We ran GGA-PBEsol on Ag2SeBr6 in Fm-3m and found that its hole mass (harmonic mean over directions) is 0.902 m_e.
We ran GGA-PBEsol on an ultrathin sheet of chromium silicon telluride and found that its mean electron effective mass is 0.67 m_e.
When GaIn2O6Sc in R3 (+1% biaxial strain in the (0001) plane) is calculated with LDA, the volume is 12 Å³/atom.
We ran MACE-MPA-0 (machine-learned potential) on Hf3SiO8 in Immm and found that its formation energy is -3.4 eV/atom.
Measurements on unstrained BP (F-43m) find a volume of 11.68 Å³/atom (diffraction). When zincblende boron phosphide (+3% uniaxial strain along [111]) is calculated with GFN1-xTB (tight binding), the volume is 12 Å³/atom.
When IrPd3Si4 in Pm is calculated with GGA-PBEsol, the formation energy is -0.7 eV/atom.
We ran GGA-PBEsol on AgLaO2 in R-3m (on the lattice of NaLaO2) (remark: without LO-TO splitting) and found that its highest zone-center phonon frequency is 399 cm-1.
We ran r²SCAN on Al5CuNi4 in P4/m and found that its formation energy is -0.6 eV/atom.